Simulation summary

Al3P2As (P3m1), -2.4% uniaxial strain along [0001] by GW (G0W0@LDA) → calculated minimum direct band gap 2.769 eV
CsInNb₂O₇ (No. 123), fixed CsLaNb₂O₇ cell by DFT-r2SCAN → calculated minimum direct band gap 0.503 eV
Cd₃HgSe₄ (No. 215) by DFT-PBEsol (remark: doubtful: the gap is so narrow that the bands may be crossed or inverted) → calculated minimum direct band gap 0.110 eV
Ge₅SiN₈ (No. 166), -3.6% [11̄00] uniaxial strain by HSE06@PBE → calculated minimum direct band gap 3.061 eV
HfSiO₄ (No. 5) by DFT-PBE → calculated minimum direct band gap 4.578 eV
ZnCl₂ (No. 166) by DFT (LDA) → calculated minimum direct band gap 4.394 eV
SrZrO₃ (No. 194) by DFT-HSE06 → calculated minimum direct band gap 4.944 eV
CuSbS₂ (No. 62), +1% [001] uniaxial strain by DFT-HSE06 → calculated minimum direct band gap 1.911 eV [expt.: unstrained CuSbS2 (Pnma): smallest direct gap = 1.45 eV (powder, diffuse reflectance)]
Ga5AlN6 (P31m) by HSE03 → calculated minimum direct band gap 3.136 eV
Cd₂SeTe (No. 115) by DFT (LDA) → calculated minimum direct band gap 0.470 eV
Hf3Si3N8 (Pm) by PW91 → calculated minimum direct band gap 2.231 eV
SnSiC₂ (No. 115), biaxially strained by -3% in the (110) plane by HSE06@PBE → calculated minimum direct band gap 2.768 eV
Al₆TeSe₃S₂, nanosheet by BLYP+D3 → calculated minimum direct band gap 2.168 eV
SrHfO₃ (No. 63) by PBE0@PBE → calculated minimum direct band gap 6.559 eV [expt.: SrHfO3 (Pnma): band gap = 6.1 eV (film, spectroscopic ellipsometry)]
MgAl2O4 (Fd-3m), on the lattice of MgGa2O4 by B3LYP → calculated minimum direct band gap 6.659 eV
CuPt-ordered GaAlAs2 (R3m), +2% biaxial strain in the (0001) plane, other dimensions held by HSE06@PBE → calculated minimum direct band gap 0.938 eV